First-principles data

1. AsBr2KSr2 in P-6m2, hexagonal: SCAN hole effective mass (harmonic mean over directions) 0.856 mₑ
2. CeNi<sub>4</sub>Cd in F-43m, uniaxial strain ∥ [001]: -0.75%: PBE average volume per atom 15 Å³ per atom; vs lab value: unstrained CeNi4Cd (F-43m): volume = 14.72 Å³/atom (diffraction)
3. NaMgAs in P4/nmm, under biaxial strain of -2.25% in the (001) plane, other dimensions fixed: PBEsol (remark: doubtful) direction-averaged optical dielectric constant 8.109
4. La<sub>2</sub>PbHfO<sub>6</sub> in P4/mmm: PBE calculated band gap 0.0 eV
5. D022 TaPd<sub>3</sub>: WC N(E) within ~0.2 eV of E<sub>F</sub> 0.356 states/eV per atom, average v<sub>F</sub> 5.340 10⁵ m/s
6. BiSb (bismuth antimonide) in P6<sub>3</sub>mc: PBE+D3(BJ) average volume per atom 40 Å³ per atom
7. Cr<sub>6</sub>IrPd in P-6m2: PBE average volume per atom 13 Å³ per atom
8. MgGeN<sub>2</sub> (magnesium germanium nitride) in P-6m2: MACE-MPA-0 (machine-learned potential) compression modulus 155 GPa
9. Na<sub>6</sub>MnAs<sub>3</sub>P in P6<sub>3</sub>mc: PBE formation energy from the elements -0.3 eV atom⁻¹
10. hexagonal close-packed yttrium: r²SCAN lowest zone-center optical phonon frequency (negative if imaginary) 86.56 cm-1
11. CuGa4 in Im-3m: PBE average volume per atom 19 Å³ per atom
12. Al<sub>3</sub>PN<sub>2</sub> in Cmc2<sub>1</sub>: SCAN (remark: doubtful: it includes the strain energy of another functional's geometry) formation energy from the elements -1.2 eV atom⁻¹
13. CrPSe<sub>4</sub>, atomically thin sheet: PBEsol E<sub>vac</sub> − E<sub>CBM</sub> 5.1 eV
14. ZrNbN<sub>2</sub> in P3m1, sheared by +2.25% between the [1-100] and [0001] axes: CHGNet 0.3.0 (machine-learned potential) shear stress τ 0.218 GPa
15. ordered Ge<sub>0.5</sub>Sn<sub>0.5</sub>S<sub>0.5</sub>Se<sub>0.5</sub> in R3m, under biaxial strain of +2% in the (0001) plane, other dimensions fixed: LDA E<sub>strain</sub> 7.484 meV per atom, average in-plane stress (σ<sub>xx</sub> + σ<sub>yy</sub>)/2 (tensile > 0) 2.586 GPa
16. ordered MoS<sub>1.5</sub>Se<sub>0.5</sub> in P3m1, uniaxial strain ∥ [1-100]: +1.5%: PBE (remark: doubtful: it includes the strain energy of another functional's geometry) E<sub>strain</sub> -1.875 meV per atom